Calculated properties

HSE06 run on Pd2GeO6, substitutional arsenic impurity at the oxygen site (next to 2 Ge and 1 Pd) in a sheet, site fraction 1/30 finished: calculated widest gap near the Fermi level = 1.481 eV, calculated gap between filled and empty levels = 1.481 eV, net spin moment of the cell = 1 μB, largest spin moment on one atom = 0.378 μB
HSE06 run on monoclinic Pb5Cd2Se2Te5 [Cm, No. 8] finished: calculated widest gap near the Fermi level = 0.728 eV, calculated gap between filled and empty levels = 0.728 eV
HSE06 run on Zn6Se5Te [Cm], neutral Te-on-Se antisite (site 4 of 5), 36-atom cell finished: calculated widest gap near the Fermi level = 2.119 eV, calculated gap between filled and empty levels = 2.119 eV
HSE06 run on monoclinic Lu2ZnO4 [C2/m, No. 12], substitutional erbium impurity at the lutetium site (site 2 of 2), site fraction 1/8 (remark: doubtful) finished: calculated widest gap near the Fermi level = 4.451 eV
r2SCAN run on eulytine (Bi4Si3O12), substitutional cadmium impurity at the silicon site, site fraction 1/6 finished: calculated widest gap near the Fermi level = 3.888 eV, calculated gap between filled and empty levels = 0.055 eV [measured: undoped Bi4Si3O12 (I-43d): optical gap 4.35 eV (single crystal, transmission cut-off wavelength)]
HSE06 run on monoclinic BaTi5O11 [P21/c, No. 14], neutral missing barium atom, supercell of 68 atoms (remark: doubtful: a hybrid seldom loses a moment, so this one has probably kept a false state from its start) finished: calculated widest gap near the Fermi level = 2.293 eV, calculated gap between filled and empty levels = 2.293 eV, net spin moment of the cell = 0.000 μB, largest spin moment on one atom = 0.822 μB
DD-r2SCANH run on tetragonal ordered CdS0.2Te0.8 [I-4m2, No. 119], substitutional selenium impurity at the sulfur site, site fraction 1/5 finished: calculated widest gap near the Fermi level = 1.769 eV, calculated gap between filled and empty levels = 1.769 eV
r2SCAN run on tetragonal MgCu2GeTe4 [I-42m, No. 121], substitutional mercury impurity at the copper site, site fraction 1/10 finished: calculated widest gap near the Fermi level = 0.257 eV, calculated gap between filled and empty levels = 0.000 eV